Calculated properties

| Formula | Space group | System | Theory | Remark | Result | measured |
|---|---|---|---|---|---|---|
| monoclinic Ge4S2SeTe | Cm | uniaxial strain ε = -1.5% along [001] | DFT (PBEsol) | - | energy relative to the unstrained cell 1.011 meV/atom; uniaxial stress, positive in tension -0.973 GPa | - |
| alpha-quartz GeO2 | - | - | DFT-LDA | - | volume 12.9 Å³ per atom | volume = 13.54 Å³/atom (298 K, diffraction) |
| orthorhombic SnSi3C2Ge2 | Cmm2 | - | r2SCAN meta-GGA | - | longest distance from Si to its first shell of neighbours 1.923 Å | - |
| hexagonal Sn | P63/mmc | - | DFT-LDA | doubtful | density of states within about 0.2 eV of the Fermi level 0.065 states/eV per atom | - |
| trigonal B2AlP2Sb | P3m1 | - | revPBE | - | mean electron effective mass 0.36 electron masses | - |
| fcc Pt | - | - | PET-MAD-S 1.6 (machine-learned potential) | - | volume 15.4 Å³ per atom | volume = 15.08 Å³/atom (diffraction) |
| Pb4GeSeTe4 | R3m | +1.6% biaxial strain in the (0001) plane | DFT (PBEsol) | - | volume 31.3 Å³ per atom | - |
| tetragonal HfSnSi2O8 | I-4m2 | biaxially strained by -3.6% in the (001) plane | DFT (PBEsol) | - | volume 10.2 Å³ per atom | - |
| rhombohedral NiO | R-3m | biaxially strained by +3% in the (11-20) plane | MS2 | - | largest spin moment on one atom 1.571 μB | unstrained NiO (rhombohedral, R-3m): ordered moment = 2 μB (for Ni, neutron diffraction) |
| hexagonal Ca2Sc2CAs2 | P-6m2 | uniaxial strain ε = +2.4% along [0001] | DFT (PBE) | - | lowest optical phonon at the zone centre (negative if imaginary) 73.90 cm⁻¹ | - |
| trigonal Ga4TeSeS2 | P3m1 | uniaxial strain ε = -1% along [1-100] | PET-OMAD-S+D3(BJ) (machine-learned potential) | - | lowest optical phonon at the zone centre (negative if imaginary) 29.03 cm⁻¹ | - |
| hexagonal ThAu2 | P6/mmm | under an applied pressure of 1.5 GPa | DFT (PBEsol) | - | volume 21.6 Å³ per atom | ThAu2 (P6/mmm) at ambient pressure: volume = 22.25 Å³/atom (diffraction) |
| rhombohedral Ge5SiN8 | R-3m | biaxially strained by +1% in the (0001) plane | DFT (PBEsol) | - | strain normal to the (0001) plane -0.289 % | - |
| hexagonal VGa2 | P6422 | - | MACE-MPA-0 (machine-learned potential) | - | formation energy -0.13 eV per atom | - |
| hexagonal SnGe | P63/mmc | - | rev-vdW-DF2 | doubtful: it relaxed to a cell whose proportions differ from the given one's by over 8% | calculated band gap 0.00 eV | - |
| orthorhombic RuCoMnNi | Pmmm | fixed RuCoPdNi cell | r2SCAN meta-GGA | - | net magnetic moment 2.10 μB per atom | - |